DFT results

We ran PBE+D3(BJ) on TaMoS4 (P-6m2) (+2.4% biaxial strain in the (0001) plane, other dimensions held) and found that its DOS within ~0.2 eV of E_F is 0.405 states/eV per atom, its E_strained − E_unstrained is 16.27 meV per atom and its mean in-plane stress σ_∥ (positive = tensile) is 6.024 GPa. We ran r2SCAN meta-GGA on Lu3Ru2 (P63/m) and found that its average volume per atom is 22.0 Å3/atom. We ran PBE+D3(BJ) on In2GaP3 (P3m1) and found that its calculated band gap E_g is 0.43 eV. We ran r2SCAN meta-GGA on B2 MnPd (Pm-3m) (remark: not the ground state) and found that its net magnetic moment μ is 2.28 μB per atom. We ran PBE+D3(BJ) on CuSnO2 (Imma) and found that its average volume per atom is 16.6 Å3/atom. When MgZnO2 (R3m) (+2.4% biaxial strain in the (0001) plane) is calculated with GW (G0W0@PBE), the calculated direct gap E_g,dir is 3.299 eV. When MgZnO2 (alloy, P63mc) is measured, the band gap is 4.5 eV (film). We ran SevenNet-l3i5 (machine-learned potential) on bismuth nickelate (BiNiO3) (R3c) (+1.5% biaxial strain in the (11-20) plane) and found that its E_strained − E_unstrained is 2.792 meV per atom and its mean in-plane stress σ_∥ (positive = tensile) is 2.328 GPa. When bismuth monotelluride (BiTe) (R-3m) (+1.5% biaxial strain in the (0001) plane) is calculated with GFN1-xTB (tight binding) (remark: doubtful: it relaxed to a cell whose proportions differ from the given one's by over 8%), the average volume per atom is 28.4 Å3/atom. Experimentally, unstrained BiTe (P-3m1) has a volume of 33.89 Å³/atom (diffraction). When alpha-quartz SiO2 (P3221) is calculated with SevenNet-0 (machine-learned potential), the relative total energy (C2221 phase taken as zero) is 5.45 meV per atom. When Cd2PCl (P3m1) is calculated with PET-OMat-S (machine-learned potential), the lowest optical-branch frequency at the BZ center (negative for an imaginary mode) is 37.51 cm⁻¹. When hafnium silicate (HfSiO4) (F-43m) (+2% biaxial strain in the (111) plane) is calculated with GGA-PBEsol (remark: doubtful), the hole effective mass (harmonic mean over directions) is 1.772 m_0. When Ni3Ag2CuSn2 (Pm) (+1.5% biaxial strain in the (010) plane, other dimensions held) is calculated with GGA-PBEsol, the ⟨d_NN⟩ is 2.590 Å, the min. Cu–1NN distance is 2.600 Å and the first-shell Cu bond distance (max.) is 2.852 Å. We ran r2SCAN meta-GGA on Mn5FeSn2 (Amm2) (at 15 GPa) and found that its net magnetic moment μ is 1.43 μB per atom. When titanium arsenide (TiAs) (Fm-3m) is calculated with r2SCAN meta-GGA, the C44 is 48.51 GPa, the Poisson's ratio from the Hill-averaged bulk and shear moduli is 0.259, the polycrystalline P-wave velocity is 6.103 km/s, the isotropic aggregate V_S is 3.479 km/s and the θ_D from the mean sound velocity is 444.9 K. When WMoO6 (P4cc) (+1.5% uniaxial strain along [001]) is calculated with GGA-PBEsol (remark: doubtful), the electron effective mass is 0.25 m_0. We ran r2SCAN meta-GGA on Mg2Zn3O5 (Cm) (-1.5% biaxial strain in the (001) plane) and found that its first-shell Mg bond distance (max.) is 1.961 Å and its lattice strain perpendicular to the (001) planes is 1.953 %. We ran GGA-PBEsol on orthorhombic bismuth niobate and found that its average volume per atom is 13.8 Å3/atom. As measured, it has a volume of 13.83 Å³/atom (diffraction). When Ga5P3Sb2 (R3m) is calculated with WC, the average volume per atom is 23.8 Å3/atom. When EuCo2As2 (I4/mmm) is calculated with GGA-PBE, the highest spin magnetic moment among all atomic sites is 6.499 μ_B. When Ta4NbC5 (R-3m) is calculated with WC, the DOS within ~0.2 eV of E_F is 0.350 states/eV per atom. We ran mBJ on InGa3O6 (R3) (remark: doubtful) and found that its hole effective mass (harmonic mean over directions) is 1.880 m_0. When Rb2PtS2 (Immm) (-1.2% uniaxial strain along [100]) is calculated with GGA-PBE (remark: doubtful), the hole effective mass (harmonic mean over directions) is 1.418 m_0. When γ′-Fe4C (Pm-3m) (no spin) is calculated with DFT-LDA, the DOS within ~0.4 eV of E_F is 2.078 states/eV per atom. When diaspore-type HScO2 is calculated with r2SCAN meta-GGA, the average volume per atom is 9.9 Å3/atom. We ran DFT-LDA on SnGe5N8 (R-3m) (at 4 GPa) and found that its unit cell dimension a is 5.836 Å, its c-axis lattice parameter is 14.41 Å, its mass density is 6.959 g/cm3, its ⟨d_NN⟩ is 1.921 Å, its min. Sn–1NN distance is 2.080 Å and its first-shell Sn bond distance (max.) is 2.080 Å. We ran SevenNet-l3i5 (machine-learned potential) on Sn5S4Se (C2/m) and found that its average volume per atom is 25.5 Å3/atom. We ran GGA-PBEsol on B1 silicon carbide and found that its average volume per atom is 8.2 Å3/atom. In the lab, SiC (51-layer polytype, R3m) shows a volume of 10.34 Å³/atom (diffraction). We ran PET-MAD-S 1.6+D3(BJ) (machine-learned potential) on ZrHf2S4Se2 (P3m1) (-1% biaxial strain in the (0001) plane) and found that its average volume per atom is 23.1 Å3/atom. We ran rev-vdW-DF2 on a sheet of MoWSe4 and found that its valence band maximum below the vacuum level is 5.36 eV. We ran TPSS on BaCaSn2O6 (Amm2) and found that its enthalpy of formation is -2.24 eV/atom. When Sr2PbTi3O9 (P4/mmm) (-0.5% biaxial strain in the (001) plane) is calculated with r2SCAN meta-GGA (remark: doubtful), the hole effective mass (harmonic mean over directions) is 1.409 m_0. When cubic BaSnO3 (Pm-3m) (+1% uniaxial strain along [111], other dimensions held) is calculated with CHGNet 0.3.0 (machine-learned potential), the E_strained − E_unstrained is 0.803 meV per atom and the σ (uniaxial, tension positive) is 1.741 GPa.